crystal; symmetry; system; theory; remark; result; measured
MoHf; Pm-3m; -; PBEsol; -; cell volume per atom 17.7 Å³/atom; -
CuP2; P2_1/c; under uniaxial strain of +1.6% in the [010] direction; PBEsol; doubtful; "average ε_∞ 17.53; mean long-wavelength refractive index 4.187"; CuP2 (monoclinic, P21/c): electronic permittivity 10.5 (film, 300 K, spectroscopic ellipsometry)
SrHfO3; P63/mmc; on the lattice of SrTiO3; PBEsol; doubtful; orientationally averaged effective hole mass (harmonic average) 1.062 m₀; -
PdRuCo2Si8; Pmm2; -; MACE-MPA-0 (machine-learned potential); -; E_f -0.37 eV per atom; -
delta-CsPbI3; Pnma; +3.6% shear strain between [001] and [010]; PBEsol; -; "average nearest-neighbor distance ⟨d_NN⟩ 3.284 Å; minimum distance from I to its nearest neighbors 3.079 Å; longest I bond length in the first coordination shell 3.334 Å"; -
ZrWN2; R-3m; -; PW91; -; "mean density of states in a window of roughly ±0.2 eV centred on E_F 0.475 states/eV per atom; mean magnitude of the group velocity on the Fermi surface 6.030 10⁵ m/s"; -
Si2GeO6; C2; +1.5% biaxial strain in the (001) plane; PBEsol; -; "lattice parameter a 8.788 Å; lattice parameter b 4.998 Å; c-axis length 5.490 Å; theoretical density 3.096 g cm⁻³; average nearest-neighbor distance ⟨d_NN⟩ 1.650 Å; strain along the (001) plane normal -0.572 %"; -
SnGe7Si4; Cm; -; PBE; -; "lattice parameter a 15.06 Å; lattice parameter b 4.042 Å; c-axis length 9.657 Å; theoretical density 4.343 g cm⁻³; average nearest-neighbor distance ⟨d_NN⟩ 2.439 Å; angle between the a and c axes of the conventional cell 105.9 degrees"; -
T2-Al2MgC2; -; -; PET-OMAD-S (machine-learned potential); -; E_f -0.08 eV per atom; -
SiAl2; I4/mmm; -; LAK; -; mean density of states in a window of roughly ±0.2 eV centred on E_F 0.371 states/eV per atom; -
ScBiO4; I-4; -; r²SCAN; -; "theoretical density 3.296 g cm⁻³; average nearest-neighbor distance ⟨d_NN⟩ 1.967 Å; lattice parameter a 6.048 Å; c-axis length 8.758 Å; average distance from the Bi site to its 4 nearest neighbors 1.978 Å"; -
GaB5N3P3; P3m1; -; rev-vdW-DF2; -; cell volume per atom 11.1 Å³/atom; -
BiScSb2Se6; -; nanosheet; WC; -; calculated direct band gap 1.351 eV; -
Co7LaO12; Im-3; -; PBE+U; -; lattice parameter a 7.219 Å; -
NbScBa2Se6; Fm-3m; -; PBE; -; cell volume per atom 27.9 Å³/atom; -
ZrCo3K2F12; R-3m; -; PBE+U; -; largest local magnetic moment (spin contribution) 2.790 Bohr magnetons; -
LiHgB2C2; P-3m1; -; PBE; -; E_f 0.00 eV per atom; -
ordered MoS0.5Se1.5; P3m1; shear strain of +3% between the [1-100] and [11-20] directions; LDA; -; "orientationally averaged effective hole mass (harmonic average) 0.879 m₀; elastic strain energy 4.153 meV per atom; shear stress 2.341 GPa"; -
AlTi; P-6m2; +1% isotropic strain within the (0001) plane; MEAM (force field); -; "elastic strain energy 1.700 meV per atom; average in-plane stress (tensile positive) 1.612 GPa"; -
SnTiPb2O6; Pmm2; -; PBEsol; -; cell volume per atom 13.1 Å³/atom; -
Mo2SeTe3; P-6m2; P3m1 order with 15% unlike pairs; rev-vdW-DF2; doubtful: the gap is so narrow that the bands may be inverted; orientationally averaged effective hole mass (harmonic average) 0.973 m₀; -
Pd6TaSc; P4/mmm; under uniaxial strain of +1.5% in the [110] direction; PBEsol; -; "lattice parameter a 3.947 Å; c-axis length 7.809 Å; theoretical density 11.80 g cm⁻³; average nearest-neighbor distance ⟨d_NN⟩ 2.743 Å; minimum distance from Ta to its nearest neighbors 2.735 Å; longest Ta bond length in the first coordination shell 2.814 Å"; -
CuNiRu2; Cm; -; PET-OMat-S (machine-learned potential); -; "Voigt–Reuss–Hill shear modulus 75.99 GPa; E_VRH 204.8 GPa; isotropic Poisson ratio (VRH) 0.347; longitudinal wave speed c_L in a polycrystal 5.525 km/s; polycrystalline transverse sound velocity 2.673 km/s; Debye temperature from elastic wave velocities 383.8 K"; -
ordered Ba0.5Ca0.5VO3; P4/mmm; -; SevenNet-0 (machine-learned potential); -; softest optical mode frequency at q = 0 (negative if unstable) -53.26 1/cm; -